First-principles data

Q: What does HSE give for CsRuAgH6 in Cm?
A: The calculated band-gap energy is 2.08 eV.

Task: estimate the r2SCAN+rVV10 result for K1 Rb2 Sb1 Se4 in #121.
Answer: calculated band-gap energy 1.85 eV

Q: What does HSE give for BiNa<sub>2</sub>Cs<sub>4</sub>As in P-6m2, no. 187?
A: The calculated band-gap energy is 0.68 eV.

Task: estimate the HSE result for SrHgNpI6 in P312.
Answer: calculated band-gap energy 0.57 eV

Q: What does HSE give for K2PbF4 in Pbam?
A: The calculated band-gap energy is 5.10 eV.

Task: estimate the HSE result for SnMgGe<sub>2</sub>Cl<sub>8</sub> in P-1, no. 2.
Answer: calculated band-gap energy 3.63 eV

Q: What does HSE give for CuScTe2 in R3m?
A: The calculated band-gap energy is 0.68 eV.

Task: estimate the HSE result for alpha-WNbLiO<sub>6</sub>.
Answer: calculated band-gap energy 3.90 eV

Task: estimate the HSE result for CoYAsH in P4/nmm, no. 129.
Answer: calculated band-gap energy 0.00 eV

Measurements on Zn2SiO4 (R-3) find a band gap of 5.4 eV (willemite).
Q: What does HSE give for α-Zn<sub>2</sub>SiO<sub>4</sub>?
A: The calculated band-gap energy is 4.84 eV.

Task: estimate the HSE result for C<sub>20</sub>H<sub>16</sub>CoN<sub>6</sub>O<sub>10</sub> in P-1, no. 2.
Answer: calculated band-gap energy 3.88 eV

As measured, CsAu (Pm-3m) has an optical gap of 2.6 eV (optical absorption).
Q: What does HSE give for CsCl-type CsAu in Pm-3m?
A: The calculated band-gap energy is 1.17 eV.

Q: What does r2SCAN+rVV10 give for ordered SrTe<sub>0.5</sub>Se<sub>2.5</sub> in P2<sub>1</sub>2<sub>1</sub>2, no. 18?
A: The calculated band-gap energy is 0.11 eV.

Task: estimate the HSE result for C<sub>18</sub>H<sub>6</sub>Ca<sub>3</sub>O<sub>12</sub> in R-3, no. 148.
Answer: calculated band-gap energy 4.52 eV

Q: What does HSE give for SnMnMgO<sub>4</sub> in Imma, no. 74?
A: The calculated band-gap energy is 1.65 eV.

Task: estimate the HSE result for SrCl2F8 in I422.
Answer: calculated band-gap energy 5.40 eV